DFT results

DFT-r2SCAN run on VRuB2 in Pmc21 finished: V/N = 9.3 A^3/atom
DFT-r2SCAN run on Ti2Ni in Fd-3m finished: V/N = 14.8 A^3/atom [measured: volume 15.11 Å³/atom (diffraction)]
DFT-r2SCAN run on neptunium dodecaboride in Fm-3m finished: V/N = 8.1 A^3/atom
r2SCAN+rVV10 run on YThAs2 in I41/amd finished: V/N = 25.8 A^3/atom
SCAN run on Ru2O3F in Amm2 finished: V/N = 10.9 A^3/atom
r2SCAN+rVV10 run on AgGa3Te5 in R3 finished: V/N = 29.7 A^3/atom
r2SCAN+D4 run on WO2 in P63/mmc finished: V/N = 11.5 A^3/atom [measured: WO2 (P21/c): volume 11.09 Å³/atom (diffraction)]
DFT-r2SCAN run on indium in P63/mmc finished: V/N = 26.3 A^3/atom [measured: In (I4/mmm): volume 25.49 Å³/atom (diffraction)]
r2SCAN+rVV10 run on 2H-tungsten diselenide finished: V/N = 20.7 A^3/atom [measured: volume 20.26 Å³/atom (diffraction)]
r2SCAN+rVV10 run on Rb2CN2 in Immm finished: V/N = 23.7 A^3/atom
DFT-r2SCAN run on AgSe in Pa-3 finished: V/N = 23.8 A^3/atom
DFT-r2SCAN run on TiNb3N4 in Pm-3m finished: V/N = 10.5 A^3/atom